First-principles data

orthorhombic Sc₄YN₅ (Immm) by PET-OMAD-S (machine-learned potential) → E_form -2.02 eV/atom
trigonal HgMg₃SeSTe₂ (P3m1) by PBEsol → E_form -0.83 eV/atom
tetragonal Ag₃Li (I4/mmm) by LDA (remark: doubtful: it includes the strain energy of another functional's geometry) → E_form -0.13 eV/atom
rhombohedral AlGa₄As₂Sb₃ (R3m) by PET-OMat-S (machine-learned potential) → E_form -0.19 eV/atom
orthorhombic Te₂Nb₂O₉ (Fdd2) by PBE (remark: doubtful: it includes the strain energy of another functional's geometry) → E_form -1.74 eV/atom
orthorhombic ordered Al₀.₅In₀.₅Sb (Ima2) by PBE (remark: doubtful: it includes the strain energy of another functional's geometry) → E_form -0.10 eV/atom
monoclinic ordered SnSe₁.₂₅S₀.₇₅ (Cm) by LAK (remark: doubtful: it includes the strain energy of another functional's geometry) → E_form -0.39 eV/atom
orthorhombic ordered Zr₀.₂₅Hf₀.₇₅Si (Cmc2₁), Cmc21 order with 50% unlike pairs by PBEsol → E_form -0.93 eV/atom
monoclinic AlInSc₂O₆ (Cm) by MACE-MPA-0 (machine-learned potential) → E_form -2.95 eV/atom
Mg5SnO6 (Cm) by LDA (remark: doubtful: it includes the strain energy of another functional's geometry) → E_form -2.62 eV/atom
orthorhombic TaAlO₂Se₂ (Cmmm) by TPSS (remark: doubtful: it includes the strain energy of another functional's geometry) → E_form -1.50 eV/atom
orthorhombic ordered Ta₀.₅Nb₀.₅N (Fdd2) by PBE (remark: doubtful: it includes the strain energy of another functional's geometry) → E_form -1.28 eV/atom
Cu2ScN2I (I-4m2) by PBEsol → E_form -0.40 eV/atom
beta-Si₃N₄, started as P63/m by LDA (remark: doubtful: it includes the strain energy of another functional's geometry) → E_form -1.51 eV/atom; vs experiment: formation enthalpy -828 kJ/mol (powder, 298.15 K, fluorine combustion calorimetry)
trigonal MgSiN₂ (P3m1) by PET-OMat-S (machine-learned potential) → E_form -0.88 eV/atom
orthorhombic NbCu₃Se₂S₂ (Cmm2) by PBE → E_form -0.58 eV/atom
BaHfO2S (P4/mmm) by r²SCAN → E_form -3.05 eV/atom
tetragonal Sn₂FeBaO₆ (P4/mmm) by PBEsol → E_form -1.48 eV/atom
cubic InSr₃ (Fm3̄m) by PW91 → E_form -0.26 eV/atom
hexagonal SbAsP₂Cl₂ (P6̄m2) by PBE (remark: doubtful: it includes the strain energy of another functional's geometry) → E_form 0.14 eV/atom
rhombohedral PbAl₄Si (R3m) by PBEsol → E_form 0.26 eV/atom
cubic Na₆Se₂O₈FCl (Fm3̄m) by PBEsol → E_form -1.59 eV/atom
orthorhombic VSClBr (Imm2) by PBE+D3(BJ) → E_form -0.88 eV/atom
rhombohedral Ni₂Co₂RuSi₁₀ (R3̄m) by SevenNet-0 (machine-learned potential) → E_form -0.43 eV/atom
rock-salt CdO by rSCAN (remark: doubtful: it includes the strain energy of another functional's geometry) → E_form -1.25 eV/atom; vs experiment: formation enthalpy -259.16 kJ/mol (298 K)
TaNbS2Se2 (P3m1) by PBE+D3(BJ) → E_form -1.01 eV/atom
hexagonal ordered Sn₁.₅Ge₀.₅C (P6₃mc) by r²SCAN → E_form 0.72 eV/atom
trigonal CuAuSb₂ (P3̄m1) by revPBE+D3(BJ) → E_form 0.03 eV/atom
Ba2LaNbO6 (C2/m) by PBEsol (remark: doubtful: it includes the strain energy of another functional's geometry) → E_form -3.10 eV/atom
monoclinic Ni₂Pt₂GeSi₃ (Pm) by PBEsol → E_form -0.58 eV/atom
Zn3P2 (Pn-3m) by PBE+D3 → E_form 0.00 eV/atom; vs experiment: Zn3P2 (P42/nmc): formation enthalpy -165.3 kJ/mol, or -0.34271 eV/atom (298 K)
triclinic Ge₂BiSbTe₅ (P1), P1 order with 44% unlike pairs by PBEsol → E_form -0.08 eV/atom